Calculated properties

Crystal; Space group; Case; Functional; Volume per atom [Å³ per atom]; experimental value
MnIr8; I4/mmm, No. 139; -; HSE06; 14.0; -
NbRu3O8; C2/m, No. 12; -; PBEsol; 10.7; -
Mn6FeInO2; Fm-3m, No. 225; -; r2SCAN; 13.8; -
CdTiO3; Pnma, No. 62; uniaxial strain ε = +0.8% along [001]; r2SCAN; 11.1; unstrained CdTiO3 (Pna21): volume 11.03 Å³/atom (diffraction)